Computed values

Formula; Symmetry; Case; Theory; Result; observed
Ir3Si2; C2/m; -; AM05; average DOS within approximately ±0.4 eV of the Fermi level 0.228 states/eV per atom; -
AuPd4Cr; Pmmm; -; DFT-HSE06; "average DOS within approximately ±0.4 eV of the Fermi level 0.601 states/eV per atom; degree of spin polarisation around EF 27.01 %; largest atomic spin magnetic moment 3.727 Bohr magnetons"; -
antiperovskite Mn3SnN; Pm-3m; -; HSEsol; "average DOS within approximately ±0.4 eV of the Fermi level 0.370 states/eV per atom; degree of spin polarisation around EF 22.57 %; largest atomic spin magnetic moment 4.143 Bohr magnetons"; ordered moment 2.5 μB (powder, for Mn, 250 K, neutron diffraction)
GaAlIn2N3As; Cm; -; DFT-r2SCAN; "average DOS within approximately ±0.4 eV of the Fermi level 0.114 states/eV per atom; maximum zone-centre vibrational frequency of the computational cell 576.0 cm^-1"; -
Pb2SnIn3Sb3; R3; -; DFT-HSE06; "average DOS within approximately ±0.4 eV of the Fermi level 0.341 states/eV per atom; modulus of rigidity (Hill average) 17.47 GPa; VRH-averaged elastic modulus E 44.18 GPa; maximum zone-centre vibrational frequency of the computational cell 129.7 cm^-1; excess enthalpy over a mechanical mixture of P3m1 InSnSb and P3m1 InPbSb 4.166 meV per atom; Poisson's ratio νH in the Hill approximation 0.264"; -
In7N3Sb4; R3; at 2 GPa; DFT-PBEsol; average DOS within approximately ±0.4 eV of the Fermi level 0.209 states/eV per atom; -
Ni6Lu2YCa3; Cmmm; constrained to the Ca3YLu2Rh6 lattice; DFT-r2SCAN; average DOS within approximately ±0.4 eV of the Fermi level 0.594 states/eV per atom; -
Cu4Ni2Sn3Sb3; R32; +2% biaxial strain in the (11-20) plane; MGGAC; average DOS within approximately ±0.4 eV of the Fermi level 0.390 states/eV per atom; -
SnZrSe2Te2; C2/m; -; HISS; average DOS within approximately ±0.4 eV of the Fermi level 0.112 states/eV per atom; -
TaZrSe4; C2/m; -; vdW-DF-cx; average DOS within approximately ±0.4 eV of the Fermi level 0.390 states/eV per atom; -
Hf4S5Te3; Pm; +1.6% uniaxial strain along [100], other dimensions held; DFT (LDA); average DOS within approximately ±0.4 eV of the Fermi level 0.168 states/eV per atom; -
InAl5As4Bi2; P3m1; -; DFT-r2SCAN; average DOS within approximately ±0.4 eV of the Fermi level 0.134 states/eV per atom; -
GaTi3N2; P63/mmc; -; DFT (LDA); average DOS within approximately ±0.4 eV of the Fermi level 0.490 states/eV per atom; -
Pb3Sn2Si3; Amm2; -; N12; average DOS within approximately ±0.4 eV of the Fermi level 0.261 states/eV per atom; -
Al3Sc; R-3m; -; DFT-r2SCAN; average DOS within approximately ±0.4 eV of the Fermi level 0.329 states/eV per atom; -
OBr2; I41/amd; -; rVV10; average DOS within approximately ±0.4 eV of the Fermi level 0.533 states/eV per atom; -
Mn2LaGe2; Fmmm; -; DFT-HSE06; "average DOS within approximately ±0.4 eV of the Fermi level 0.272 states/eV per atom; degree of spin polarisation around EF -28.69 %; largest atomic spin magnetic moment 4.285 Bohr magnetons"; Mn2LaGe2 (I4/mmm): ordered moment 3 μB (for Mn, 2 K, neutron diffraction)
MnVCo6Si4; C2/m; on the lattice of MnVCo6Ga4; DFT-r2SCAN; "average DOS within approximately ±0.4 eV of the Fermi level 0.323 states/eV per atom; degree of spin polarisation around EF 81.31 %; largest atomic spin magnetic moment 3.545 Bohr magnetons"; -
CoAs; Pnma; -; DFT-r2SCAN; "average DOS within approximately ±0.4 eV of the Fermi level 0.549 states/eV per atom; maximum zone-centre vibrational frequency of the computational cell 303.7 cm^-1"; -
Pt3S4Te2; C2/m; -; rVV10; "average DOS within approximately ±0.4 eV of the Fermi level 0.272 states/eV per atom; modulus of rigidity (Hill average) 25.64 GPa; VRH-averaged elastic modulus E 64.57 GPa; Poisson's ratio νH in the Hill approximation 0.259; vL (polycrystal) 3.129 km s⁻¹; S-wave velocity of the polycrystalline material 1.784 km s⁻¹"; -
rhombohedral FeLaO3; R-3c; -; PBEsol+SOC; "average DOS within approximately ±0.4 eV of the Fermi level 0.588 states/eV per atom; largest atomic spin magnetic moment 3.165 Bohr magnetons; maximum absolute m_orb over all atomic sites 0.062 Bohr magnetons"; FeLaO3 (Pnma): ordered moment 3.77 μB (powder, for Fe, time-of-flight neutron diffraction)
Al3CuPt2; P4/mmm; -; DFT-r2SCAN; "average DOS within approximately ±0.4 eV of the Fermi level 0.272 states/eV per atom; maximum zone-centre vibrational frequency of the computational cell 343.6 cm^-1"; -
Au4Sc2HgAgSi4; Imm2; -; DFT-r2SCAN; "average DOS within approximately ±0.4 eV of the Fermi level 0.317 states/eV per atom; maximum zone-centre vibrational frequency of the computational cell 350.1 cm^-1; excess enthalpy over a mechanical mixture of P-6m2 HgScAu2Si2 and P-6m2 AgScAu2Si2 10.50 meV per atom"; -
Mg2Eu2SiGe; Pmc21; -; TASK; "average DOS within approximately ±0.4 eV of the Fermi level 2.122 states/eV per atom; degree of spin polarisation around EF 99.57 %; largest atomic spin magnetic moment 6.555 Bohr magnetons"; -